Computed values

* trigonal Ti$_{2}$Se$_{3}$ (space group #163), neutral Ti monovacancy (site 1 of 3), 40-site supercell: GFN1-xTB (tight binding) (remark: doubtful: it relaxed to a cell whose proportions differ from the given one's by over 8%) density of states within about 0.4 eV of the Fermi level 2.506 states/eV per atom
* orthorhombic W$_{2}$VSnS$_{8}$ (space group #44): LDA (remark: doubtful: it includes the strain energy of another functional's geometry) formation energy -0.71 eV per atom
* cubic YSc$_{3}$Rh$_{4}$Te$_{4}$ (space group #215): r²SCAN volume 21.2 Å³ per atom
* orthorhombic SrCuO$_{2}$ (space group #63), In incorporated on the Sr sublattice, substitution level 1/8: HSE06 (remark: doubtful: the cell isn't fully relaxed) density of states within about 0.4 eV of the Fermi level 0.144 states/eV per atom
* monoclinic Hg$_{4}$Zn$_{3}$Se$_{2}$Te$_{5}$ (space group #8), In incorporated on the Hg sublattice (site 3 of 4), substitution level 1/12: optB88-vdW (remark: doubtful: it includes the strain energy of another functional's geometry) substitution energy -0.40 eV
* triclinic Hf$_{4}$Mn$_{2}$Fe$_{3}$Co$_{3}$ (space group #2): r²SCAN (remark: doubtful) energy of mixing from Hf2MnCo3 and Hf2MnFe3 in the R-3m structure -21.92 meV/atom
* tetragonal Si$_{5}$GeSn$_{4}$ (space group #119), Al incorporated on the Si sublattice (site 3 of 3), substitution level 1/15: PBEsol calculated gap between filled and empty levels 0.000 eV
* Ga2AsSb (space group Pmn21), (110) surface, 8.1 Å film: HSE06 mean distance to the nearest neighbour 2.541 Å, distance between the film's outermost nuclei 7.372 Å, shortest distance between two atoms 2.443 Å
* tetragonal SrAu$_{5}$Zn(1 0 0) surface (space group #119), film 7.1 angstroms in thickness: PET-MAD-S 1.6 (machine-learned potential) surface energy 0.89 J/m²
* orthorhombic TaWO$_{4}$(1 0 0) surface (space group #31), film 6.9 angstroms in thickness: LDA (remark: doubtful: it includes the strain energy of another functional's geometry) surface energy 1.87 J/m²
* triclinic In$_{7}$PAsSb$_{5}$ (space group #1), neutral antisite As on the Sb sublattice (site 3 of 5), 28-site supercell: r²SCAN mean outward shift of the defect site's first shell of neighbours -0.138 Å, largest shift of a host atom 0.154 Å
* SrV3O8 (space group C2/m), (100) surface, 4.3 Å film: r²SCAN+rVV10 magnetic moment 0.08 μB per atom
* rhombohedral ZrNb$_{2}$CrC$_{4}$ (space group #160): HSE06 magnetic moment 0.29 μB per atom
* Zr3Rh2AuAl3 (space group P-62m), (10-10) surface, 12.5 Å film: PBEsol work function 3.99 eV
* Sc2FeC2 (space group C2/m), (010) surface, 9.2 Å film: PBEsol density of states within about 0.2 eV of the Fermi level 0.606 states/eV per atom, spin polarisation near the Fermi level 19.17 %, largest spin moment on one atom 0.597 μB
* ScZrPtPd, (110) film, thickness of about 9 Å, with substitution of the outermost Pd by Cu: LDA density of states within about 0.2 eV of the Fermi level 0.881 states/eV per atom
* monoclinic Ga$_{3}$Al$_{2}$PAs$_{4}$(0 1 0) surface (space group #8), film 6.0 angstroms in thickness: HISS+SOC calculated band gap 1.16 eV
* monoclinic NbCr$_{2}$Se$_{5}$S (space group #8): rev-vdW-DF2 formation energy -0.64 eV per atom
* tetragonal Rh$_{2}$Pt$_{9}$Au (space group #123), Zn incorporated on the Rh sublattice, substitution level 1/4: PBEsol substitution energy -1.38 eV
* tetragonal Nb$_{2}$AlW$_{12}$ (space group #87): r²SCAN+SOC volume 16.1 Å³ per atom
* tetragonal TaNbPd (space group #129), neutral antisite Nb on the Ta sublattice, 24-atom supercell, elemental reference states: PBEsol formation energy 0.11 eV
* TiNb2Ru3 (space group P-3m1), (11-20) surface, 6.6 Å film: HSE06 work function 4.68 eV
* VPt7 (space group I4/mmm): PET-OMat-S (machine-learned potential) elastic constant C44 93.69 GPa, Poisson's ratio (Hill average) 0.364, longitudinal speed of sound in a polycrystal 4.159 km/s, transverse speed of sound in a polycrystal 1.921 km/s, elastic Debye temperature 259.6 K
* YZnSbO (space group P4/nmm), neutral Sb vacancy, 32-atom cell, from the pure elements: SevenNet-0 (machine-learned potential) formation energy 0.82 eV
* orthorhombic Pt$_{4}$Pd$_{3}$(0 1 0) surface (space group #71), film 5.9 angstroms in thickness: PBEsol surface energy 2.12 J/m²
* hexagonal CsZnAs (space group #187): PBEsol+D3 (remark: doubtful: the gap is so narrow that the bands may be inverted) electron effective mass 0.04 electron masses
* monoclinic YAu$_{6}$Al(0 1 0) surface (space group #12), film 8.6 angstroms in thickness: PBEsol work function 4.69 eV
* trigonal Y$_{3}$Rh$_{2}$AuIn$_{3}$ (space group #157), neutral Rh monovacancy, 27-site supercell: PBEsol density of states within about 0.4 eV of the Fermi level 0.644 states/eV per atom
* hexagonal HfPo (space group #194): r²SCAN lattice constant a 3.759 Å, lattice constant c 8.295 Å, density 12.68 g/cm³, mean distance to the nearest neighbour 3.002 Å, shortest distance between two atoms 3.002 Å; vs measured: a = 4.058, c = 6.717 Å
* KNaPdS2 (space group Cmc21), (010) surface, 5.5 Å film: r²SCAN ionization energy 2.97 eV
* rhombohedral zinc telluride (ZnTe) (space group #166), neutral Zn monovacancy, 28-site supercell: r²SCAN+D3(BJ) largest shift of a host atom 0.225 Å
* cubic MgNbCo$_{2}$(1 1 0) surface (space group #225), film 8.4 angstroms in thickness: PBEsol calculated band gap 0.00 eV